Compound, Space group, System, Theory, Result, measured
NiZnSe2, R-3m, "under biaxial strain of -2.4% in the (0001) plane, other dimensions fixed", PBE, frequency of the lowest Γ-point optical mode (negative values denote imaginary frequencies) 84.76 cm-1, -
In5P4As, Imm2, -, PET-MAD-S 1.6 (machine-learned potential), E_form -0.37 eV per atom, -
HfZrTi2O8, Cm, "ε_[010] = -2%, uniaxial", r²SCAN, frequency of the lowest Γ-point optical mode (negative values denote imaginary frequencies) 100.4 cm-1; average high-frequency dielectric constant 4.504; orientationally averaged refractive index in the long-wavelength limit 2.122, -
rutile VO2, P42/mnm, +0.75% biaxial strain in the (110) plane, PBEsol, "density of electronic states g(E) within roughly 0.2 eV on either side of the Fermi level 0.512 states/eV per atom; spin polarisation in the vicinity of the Fermi level 88.30 %; largest single-site spin moment (m_max) 1.038 μB; strain-induced change in total energy 1.822 meV atom⁻¹; average in-plane normal stress (+ tensile, − compressive) 4.477 GPa", -
Hg5Zn3S7Se, P3m1, -, Stillinger-Weber (force field), bulk elastic modulus 78 GPa, -
Tl4VSnF12, P-3m1, -, LDA, magnetic moment 0.06 μB/atom, -
InAlSb2, R3m, -, HSE06@PBE, computed lowest direct bandgap 0.775 eV, -
HfVAlC, P-6m2, P3m1 order with 0% unlike pairs, vdW-DF-cx, density of electronic states g(E) within roughly 0.4 eV on either side of the Fermi level 0.503 states/eV per atom, -
MgMnOS, Cm, "ε_[100] = +1.2%, uniaxial", PBE, average volume per atom 14.1 A^3/atom, -
hcp yttrium, P63/mmc, -, PBE, average volume per atom 32.8 A^3/atom, volume 33.01 Å³/atom (diffraction)
Li8VO6, R-3, +2% (0001) biaxial strain, SevenNet-0 (machine-learned potential), "strain-induced change in total energy 3.715 meV atom⁻¹; average in-plane normal stress (+ tensile, − compressive) 3.412 GPa", -
Mo2S3Se, P-3m1, shear strain of +4.5% between the [1-100] and [11-20] directions, PBE+D3(BJ), hole eff. mass (directional harmonic avg.) 0.844 m_0; strain-induced change in total energy 9.468 meV atom⁻¹; stress in shear 3.762 GPa, -
Ge2Si, I4/mmm, -, rVV10, average vF 10.99 10⁵ m/s, -
SnGeSi, Imm2, +1.6% (100) biaxial strain, PBEsol, "density of electronic states g(E) within roughly 0.2 eV on either side of the Fermi level 0.125 states/eV per atom; strain-induced change in total energy 4.644 meV atom⁻¹; average in-plane normal stress (+ tensile, − compressive) 1.885 GPa", -
A15 V3Ge, Pm-3n, -1.5% (001) biaxial strain, LDA, "density of electronic states g(E) within roughly 0.2 eV on either side of the Fermi level 1.309 states/eV per atom; average in-plane normal stress (+ tensile, − compressive) -4.207 GPa", -
rhombohedral BFO, -, -, PBEsol, largest single-site spin moment (m_max) 3.456 μB, "ordered moment 3.7 μB (perovskite, for Fe, neutron diffraction)"